DFT results

Q: What does PBEsol+D3(BJ) give for C2H6Zn (No. 14) (at 2 GPa)?
A: The cell volume per atom is 8 Å3/atom.

Q: What does r²SCAN+rVV10 give for Zr2Ni3 (No. 64)?
A: The cell volume per atom is 15 Å3/atom.

Task: estimate the OFR2 result for U2Zr (No. 191).
Answer: cell volume per atom 20 Å3/atom

Q: What does PBEsol give for Sr2LiAgIn4Sn2 (Amm2)?
A: The cell volume per atom is 26 Å3/atom.

Q: What does HSE06 give for ZnInSiN3 (Cc)?
A: The cell volume per atom is 12 Å3/atom.

Task: estimate the r²SCAN+D3(BJ) result for C6H8As2 (No. 14).
Answer: cell volume per atom 11 Å3/atom

Task: estimate the MACE-MPA-0 (machine-learned potential) result for InGaNSb (No. 156).
Answer: cell volume per atom 21 Å3/atom

Q: What does PBEsol give for TiV2NbO8 (No. 10) (at 7.5 GPa)?
A: The cell volume per atom is 10 Å3/atom.

Task: estimate the r²SCAN+rVV10 result for Sn4C2AsSe (No. 187).
Answer: cell volume per atom 19 Å3/atom

Q: What does PBEsol give for Zn3CuS4 (No. 215) (+3% uniaxial strain along [111])?
A: The cell volume per atom is 19 Å3/atom.

Task: estimate the MACE-MPA-0 (machine-learned potential) result for Sr2NiAuAl4 (No. 38).
Answer: cell volume per atom 22 Å3/atom

Q: What does PBEsol give for BaZnPb2 (I4/mmm) (+0.5% uniaxial strain along [110])?
A: The cell volume per atom is 29 Å3/atom.

Q: What does vdW-DF3-opt2 give for C28H16N2 (C2/c) (at 3 GPa)?
A: The cell volume per atom is 9 Å3/atom.
Experimentally, C28H16N2 (C2/c) at ambient pressure has a volume of 10.38 Å³/atom (190 K, diffraction).

Task: estimate the r²SCAN+rVV10 result for HfVS3Te (P3m1) (-3% biaxial strain in the (0001) plane).
Answer: cell volume per atom 22 Å3/atom

Task: estimate the PBEsol result for Zn2SnSe4 (No. 121).
Answer: cell volume per atom 25 Å3/atom

Task: estimate the PBEsol result for AgPAsN (No. 5) (C2 order with 36% unlike pairs).
Answer: cell volume per atom 17 Å3/atom

Q: What does PET-OMAD-S+D3(BJ) (machine-learned potential) give for HfZrSnS3Se3 (No. 8)?
A: The cell volume per atom is 22 Å3/atom.

Q: What does PBEsol give for TaTi (No. 129) (-1.5% biaxial strain in the (100) plane)?
A: The cell volume per atom is 17 Å3/atom.

Task: estimate the r2SCAN result for ZrTaW2C4 (No. 12) (at 3 GPa).
Answer: cell volume per atom 11 Å3/atom

Task: estimate the r2SCAN result for α-Bi (-1% biaxial strain in the (10-10) plane).
Answer: cell volume per atom 36 Å3/atom
Experiment gives unstrained Bi (R-3m) a volume of 35.38 Å³/atom (diffraction).

Task: estimate the r2SCAN result for CoCu3 (Cmmm).
Answer: cell volume per atom 11 Å3/atom

Task: estimate the MACE-MPA-0+D3(BJ) (machine-learned potential) result for PtN2O2 (No. 166) (+1.2% uniaxial strain along [1-100]) (remark: doubtful: it relaxed to a cell whose proportions differ from the given one's by over 8%).
Answer: cell volume per atom 15 Å3/atom

Task: estimate the HSE06 result for ScBi2Sb (No. 36).
Answer: cell volume per atom 27 Å3/atom

Task: estimate the HSE06 result for Zr3Pt2NiGe3 (No. 156) (+0.5% biaxial strain in the (11-20) plane).
Answer: cell volume per atom 19 Å3/atom